First-principles data

Task: estimate the optB86b-vdW result for cubic rubidium hexaiodotellurate.
Answer: lattice parameter a 11.569 Å

Task: estimate the revPBE+D3 result for alpha-MoO3 (Pnma) (remark: D3 may have made this false).
Answer: lattice parameter a 14.138 Å, b-axis length 3.674 Å and unit-cell parameter c 3.943 Å
Measurements on it find a = 13.853, b = 3.696, c = 3.961 Å (293 K, diffraction, on the paper's own axes).